{"compound": "HfSnS₂Se₂", "space_group": "P2/m, No. 10", "system": "isolated sheet, thickness 1 layer", "method": "HSEsol", "remark": "doubtful: the run may have ended in a false, metastable or unconverged electronic or spin state", "work function [eV]": 6.4}
{"compound": "cerium tritelluride", "space_group": "Cmcm, No. 63", "method": "PET-OMat-S (machine-learned potential)", "remark": "doubtful: it includes the strain energy of another functional's geometry", "E_f [eV atom⁻¹]": -1.0}
{"compound": "beta-trisilicon tetranitride", "system": "neutral interstitial N, N-rich case, periodic cell with 28 atoms", "method": "r²SCAN+D3(BJ)", "remark": "doubtful: it includes the strain energy of another functional's geometry", "formation enthalpy [eV]": 4.9}
{"compound": "AuCdSn2", "space_group": "P-3m1", "system": "neutral Au-on-Cd antisite, 36-atom cell, from the pure elements", "method": "DFT (PBEsol)", "formation enthalpy [eV]": -0.2}
{"compound": "antiperovskite Mn₃AgN", "method": "DFT-LDA", "net magnetization [μB per atom]": 1.9}
{"compound": "cubic strontium disilicide", "method": "r2SCAN meta-GGA", "E_f [eV atom⁻¹]": -0.4, "experimental value": "SrSi2 (I41/amd): formation enthalpy -120.9 kJ/mol (298 K, Knudsen effusion mass spectrometry and weight loss)"}
{"compound": "titanium(IV) oxide(B)", "space_group": "C2/m, No. 12", "system": "(100) surface, d_slab = 11.6 Å", "method": "Buckingham (force field)", "surface energy per unit area [J/m2]": 1.2, "experimental value": "TiO2 (rutile, P42/mnm): mean surface energy 2.2 J/m² (calorimetry)"}
{"compound": "ordered W₀.₅Mo₀.₅STe", "space_group": "P3m1, No. 156", "system": "neutral Mo-on-W antisite, 24-atom supercell, elemental reference states", "method": "PET-OMat-S (machine-learned potential)", "remark": "doubtful: it includes the strain energy of another functional's geometry", "formation enthalpy [eV]": -0.4}
{"compound": "monoclinic lithium metaborate", "system": "neutral B vacancy, 32 atoms per supercell", "method": "DFT (PBEsol)", "total magnetic moment per cell [μ_B]": 1, "maximum atom-resolved spin moment [μ_B]": 0.439}
{"compound": "cubic zirconium oxide sulfide", "system": "(001) surface, d_slab = 8.6 Å", "method": "DFT-LDA", "electron affinity (EA) [eV]": 3.2}
{"compound": "4H hexagonal metallic silver", "system": "(0001) surface, d_slab = 12.1 Å", "method": "SCC-DFTB (tight binding)", "DOS within ~0.2 eV of EF [states/eV per atom]": 0.352}
{"compound": "IrNiSi₂", "space_group": "Pmn2₁, No. 31", "system": "(100) surface, d_slab = 5.2 Å", "method": "DFT (PBE)", "work function [eV]": 4.8}